When PdNb2Se6 (C2/m) (+1.5% biaxial strain in the (100) plane, other dimensions held) is calculated with vdW-DF-cx, the theoretical bandgap is 0.00 eV.
When CdGeIn2O5 (P3m1, trigonal) (lattice parameters set to CdGeGa2O5 values) is calculated with TASK, the theoretical bandgap is 1.19 eV.
We ran HSE06 hybrid DFT on Hf3Nb4N7 (C2/m, monoclinic) and found that its theoretical bandgap is 0.00 eV.
We ran WC on HfFe6Ge6 (P6/mmm, hexagonal) (biaxially strained by -2.4% in the (10-10) plane) and found that its theoretical bandgap is 0.00 eV.
We ran r2SCAN+rVV10 on VMo5Si2 (P-4m2, tetragonal) and found that its theoretical bandgap is 0.00 eV.
We ran r2SCAN+D3(BJ) on ordered Hf0.5Zr0.5Se1.75Te0.25 (Cm, monoclinic) (external pressure of 6 GPa) and found that its theoretical bandgap is 0.00 eV.
When unstrained Al4SiC4 (hexagonal wurtzite-type Al4SiC4, P63mc) is measured, the band gap is 2.5 eV (phase modulated spectroscopic ellipsometry). We ran DFT (PBEsol) on Al4SiC4 (P63mc) (-2% uniaxial strain along [0001]) and found that its theoretical bandgap is 1.01 eV.
When Ag2CdGeSeTe3 (Cm, monoclinic) (ordered Cm structure with 50% unlike-atom pairs) is calculated with CAM-B3LYP, the theoretical bandgap is 2.91 eV.
We ran HSE06 hybrid DFT on ordered ZrRhSb0.25As0.75 (P-43m, cubic) (under uniaxial strain of -2.25% in the [001] direction, other dimensions fixed) and found that its theoretical bandgap is 1.58 eV.
Experimentally, CdTiO3 (phase not stated) has a band gap of 2.8 eV. We ran DFT-LDA on ferroelectric perovskite cadmium titanium oxide (Pna21, orthorhombic) and found that its theoretical bandgap is 2.32 eV.
We ran HSE06+D3(BJ) on ordered Hf0.5Zr0.5I2Cl (C2, monoclinic) (biaxially strained by +1% in the (001) plane) and found that its theoretical bandgap is 0.58 eV.
We ran vdW-DF-C09 on Cs2HfBr5I (I4mm) (-2% biaxial strain in the (110) plane) and found that its theoretical bandgap is 2.57 eV.
When Y2Pt3Pd3 (Pmmm) (+3% biaxial strain in the (001) plane) is calculated with DFT (PBEsol), the theoretical bandgap is 0.00 eV.
When C18H16N2S4 (P-1, triclinic) is calculated with rVV10, the theoretical bandgap is 0.57 eV.
When Sn3Cd3SSe5 (P3m1, trigonal) (lattice parameters set to Pb3Cd3SSe5 values) is calculated with HSE06 hybrid DFT, the theoretical bandgap is 1.06 eV.
When La2RuScSe6 (Fm-3m) (at 1 GPa) is calculated with HSEsol, the theoretical bandgap is 0.00 eV.
When La2PtAuGa4Al8 (I4/mmm, tetragonal) is calculated with HSE06 hybrid DFT, the theoretical bandgap is 0.00 eV.
When Sr2Ca2PBiO (I4mm, tetragonal) is calculated with M11-L, the theoretical bandgap is 1.48 eV.
When V2Mo3 (R-3m, rhombohedral) is calculated with HSE06 hybrid DFT, the theoretical bandgap is 0.00 eV.
We ran MN12-SX on Na2PdBr6 (R-3, rhombohedral) (lattice parameters set to Na2PdCl6 values) and found that its theoretical bandgap is 1.62 eV.
We ran HISS on Ca2V3O8 (C2/m) and found that its theoretical bandgap is 3.73 eV.
When C2H6Cd (P21/c, monoclinic) (external pressure of 2 GPa) is calculated with M08-SO, the theoretical bandgap is 6.79 eV.
We ran PBEsol+DMFT on Mn2ZnC (R-3m) and found that its theoretical bandgap is 0.00 eV.
When V3W3Sb2 (R32, rhombohedral) is calculated with DFT (PBEsol), the theoretical bandgap is 0.00 eV.
We ran DFT (PBEsol) on Ge2N2O (Cmc21, orthorhombic) ([100], [010] shear strain component = +1.12%) and found that its theoretical bandgap is 2.66 eV.
When IrPd2 (I4/mmm) (at 12 GPa) is calculated with HSE06 hybrid DFT, the theoretical bandgap is 0.00 eV.
We ran DFT (PBEsol) on ordered Cd0.25Zn0.75Se0.75Te0.25 (R3m, rhombohedral) and found that its theoretical bandgap is 0.76 eV.
When AsCl5 (arsenic pentachloride) (C2/m, monoclinic) (external pressure of 1.5 GPa) is calculated with TASK, the theoretical bandgap is 1.95 eV.
As measured, unstrained Bi2S3 (orthorhombic, Pnma) has a band gap of 1.3 eV. When bismuthinite (bismuth trisulfide) (Pnma, orthorhombic) (biaxially strained by +3% in the (100) plane) is calculated with HSE06+D3(BJ), the theoretical bandgap is 2.05 eV.
When CS2 (carbon disulphide) (P42/mnm, tetragonal) is calculated with r2SCAN+D3(BJ), the theoretical bandgap is 3.16 eV.
Measurements on WO3 (P21/c) find a band gap of 2.7 eV (n-type). We ran DFT (PBEsol) on cubic tungstic oxide and found that its theoretical bandgap is 0.60 eV.
We ran r2SCAN meta-GGA on Ba3HfZr2P6 (C2/m) and found that its theoretical bandgap is 0.00 eV.